{"formula": "ordered Ge0.875Si0.125", "sg": "Cmm2", "case": "-1% biaxial strain in the (001) plane", "xc": "r2SCAN", "energy relative to the unstrained cell [meV/atom]": 2.880, "mean in-plane stress, positive in tension [GPa]": -1.910}
{"formula": "Mo2V2Ge3Si5", "sg": "Amm2", "xc": "MACE-MPA-0 (machine-learned potential)", "formation energy [eV/atom]": -0.3}
{"formula": "Li2InPb", "sg": "Fm-3m", "xc": "PBEsol", "Poisson's ratio (Hill average)": 0.299, "longitudinal speed of sound in a polycrystal [km/s]": 2.927, "transverse speed of sound in a polycrystal [km/s]": 1.569, "elastic Debye temperature [K]": 191.8}
{"formula": "lead(II) oxalate", "sg": "P-1", "case": "+1% biaxial strain in the (001) plane, other dimensions held", "xc": "rev-vdW-DF2", "energy relative to the unstrained cell [meV/atom]": 0.279, "mean in-plane stress, positive in tension [GPa]": 0.791}
{"formula": "tin(II) oxide", "case": "atomically thin sheet", "xc": "PBE", "electron affinity [eV]": 2.4}
{"formula": "tetradymite-type Sb2SeTe2", "case": "+3.6% uniaxial strain along [0001], other dimensions held", "xc": "PBE+D3(BJ)", "lowest optical phonon at the zone centre (negative if imaginary) [cm⁻¹]": 45.81}
{"formula": "LaLuAl2O6", "sg": "Pmma", "case": "Pmma order with 33% unlike pairs", "xc": "MACE-MPA-0 (machine-learned potential)", "energy relative to the Imm2 order [meV/atom]": 7.889}
{"formula": "GaPtCa", "sg": "Pnma", "case": "-2% uniaxial strain along [100]", "xc": "r2SCAN", "volume [Å³/atom]": 20, "lab value": "unstrained GaPtCa (Pnma): volume = 20.14 Å³/atom (diffraction)"}
{"formula": "AlGaSc2S6", "sg": "R3", "case": "+2% uniaxial strain along [0001]", "xc": "PET-OMAD-S+D3(BJ) (machine-learned potential)", "volume [Å³/atom]": 19}
{"formula": "Pb2TiRuO6", "sg": "I4/m", "xc": "SevenNet-l3i5 (machine-learned potential)", "remark": "without LO-TO splitting", "highest zone-center phonon frequency [cm-1]": 759}
{"formula": "carbon dioxide", "sg": "Ima2", "case": "-1% biaxial strain in the (010) plane", "xc": "PBE+D3(BJ)", "volume [Å³/atom]": 9, "lab value": "unstrained CO2 (Pa-3): volume = 14.82 Å³/atom (150 K, diffraction)"}
{"formula": "Ta2Se5", "sg": "I4/mmm", "xc": "PBE", "density [g/cm³]": 4.492, "mean distance to the nearest neighbour [Å]": 2.452, "lattice constant a [Å]": 6.845, "lattice constant c [Å]": 11.94, "shortest distance from Ta to another atom [Å]": 2.404}
{"formula": "MoSeTe", "case": "atomically thin sheet, +0.75% uniaxial strain in its plane, at right angles to a shortest lattice vector", "xc": "PET-OMat-S (machine-learned potential)", "remark": "without LO-TO splitting", "highest zone-center phonon frequency [cm-1]": 315}
{"formula": "AlB2-type magnesium diboride", "sg": "P6/mmm", "xc": "PBEsol+D3(BJ)", "lowest optical phonon at the zone centre (negative if imaginary) [cm⁻¹]": 361.4}
{"formula": "ZnHgCd3Se5", "sg": "Cc", "xc": "PBEsol", "formation energy [eV/atom]": -0.5}
{"formula": "gold", "xc": "MS2", "density of states within about 0.2 eV of the Fermi level [states/eV per atom]": 0.280, "mean Fermi velocity [10⁵ m/s]": 13.52, "shear modulus (Hill average) [GPa]": 24.57, "Young's modulus (Hill average) [GPa]": 70.47, "elastic constant C11 [GPa]": 196.4, "elastic constant C12 [GPa]": 169.3, "lab value": "shear modulus = 28 GPa (fcc, 293 K), Young's modulus = 78 GPa (isotropic), C11 = 192.44 GPa (single crystal, 296.5 K), C12 = 157 GPa (fcc)"}
{"formula": "Ga3Mg", "sg": "Pm-3m", "case": "on the lattice of LuGa3", "xc": "rev-vdW-DF2", "calculated band gap [eV]": 0.0}
{"formula": "ZnCd2S3", "sg": "I-4m2", "xc": "HSE06@PBE", "calculated smallest direct gap [eV]": 2.256}
{"formula": "lithium metagallate", "sg": "P4/mmm", "case": "+1.6% uniaxial strain along [001], other dimensions held", "xc": "PW91", "hole mass (harmonic mean over directions) [m_e]": 1.170}
{"formula": "Sn2GeSiO8", "sg": "Pmmm", "case": "-1.6% uniaxial strain along [100]", "xc": "HSE06@PBE", "calculated smallest direct gap [eV]": 2.852}
{"formula": "HgCdSeTe", "sg": "I-4m2", "xc": "Stillinger-Weber (force field)", "bulk modulus [GPa]": 47}
{"formula": "InGa2Al3N6", "sg": "P3m1", "xc": "RPBE", "hole mass (harmonic mean over directions) [m_e]": 0.755}
{"formula": "Ni2KCsF6", "sg": "P4/mmm", "xc": "PBE+U", "largest spin moment on one atom [μB]": 1.830}
{"formula": "WCrO6", "sg": "Cmm2", "xc": "PBEsol", "mean electron effective mass [m_e]": 0.90}
{"formula": "ordered W0.5Mo0.5O3", "sg": "P4mm", "case": "+1.6% uniaxial strain along [100]", "xc": "BLYP", "volume [Å³/atom]": 15}
{"formula": "ordered SnS0.5Se0.5", "sg": "Pmc21", "xc": "rev-vdW-DF2", "density [g/cm³]": 5.562, "mean distance to the nearest neighbour [Å]": 2.695, "lattice constant a [Å]": 4.105, "lattice constant b [Å]": 4.420, "lattice constant c [Å]": 11.46, "mean distance from the Sn site to its 3 nearest neighbours [Å]": 2.745}
{"formula": "SbNbCl4I4", "sg": "Cmmm", "xc": "MACE-MPA-0 (machine-learned potential)", "remark": "doubtful: it includes the strain energy of another functional's geometry", "energy relative to the Imm2 order [meV/atom]": 5.927}
{"formula": "WAs", "sg": "I41md", "xc": "r2SCAN", "volume [Å³/atom]": 16}
{"formula": "L10 iron palladium", "sg": "P4/mmm", "xc": "SCAN", "remark": "doubtful: it includes the strain energy of another functional's geometry", "formation energy [eV/atom]": -0.2}
{"formula": "NbW3S4Te4", "sg": "Pm", "case": "+2.4% biaxial strain in the (010) plane", "xc": "r2SCAN+rVV10", "density of states within about 0.4 eV of the Fermi level [states/eV per atom]": 0.321}
{"formula": "Al5InP6", "sg": "P3m1", "xc": "RPBE", "mean electron effective mass [m_e]": 0.36}
{"formula": "silicon(IV) oxide", "sg": "C2/c", "case": "-2.25% biaxial strain in the (001) plane", "xc": "PBE", "mean electron effective mass [m_e]": 0.53, "lab value": "SiO2 (amorphous): electron mass = 0.5 m_e (film, tunnelling effective mass, thermally grown thin oxide, Fowler-Nordheim tunnelling)"}